Calculated properties

According to DFT-LDA, GeSi<sub>11</sub> [P3m1, no. 156] has a theoretical min. direct gap of 1.423 eV.
At the HSE06 hybrid DFT level, the yttrium scandium nitride YSc<sub>5</sub>N<sub>6</sub> [P2/m, no. 10] shows a theoretical min. direct gap of 0.880 eV.
At the HSE06@PBE level, an isolated sheet of ZrSSe shows a theoretical min. direct gap of 2.315 eV.
At the PBE0@PBE level, zinc germanium dinitride [R-3m, no. 166] shows a theoretical min. direct gap of 2.576 eV. In the lab, ZnGeN2 (orthorhombic, Pna21) shows a band gap of 3.3 eV (direct).
According to DFT (PBEsol), SnGe<sub>3</sub>Si<sub>12</sub> [Cm, no. 8] (biaxially strained by +0.8% in the (100) plane) has a theoretical min. direct gap of 0.289 eV.
At the HSE06 hybrid DFT level, ilmenite-type manganese metastannate [R-3, no. 148] ((0001) biaxial strain, ε<sub>∥</sub> = +3%, ε<sub>⊥</sub> = 0) (remark: doubtful: the step to a band edge, which was taken from another method's bands, may not hold here) shows a theoretical min. direct gap of 2.076 eV.
According to DFT (PBE), MgZnSe2 [P3m1] (+1.5% uniaxial strain along [0001]) has a theoretical min. direct gap of 1.524 eV.
According to DFT (PBE), trigonal tellurium [P3<sub>1</sub>21, no. 152] (biaxially strained by +0.75% in the (10-10) plane) has a theoretical min. direct gap of 0.175 eV. In experiments on unstrained Te (P3221), the band gap is 0.33 eV.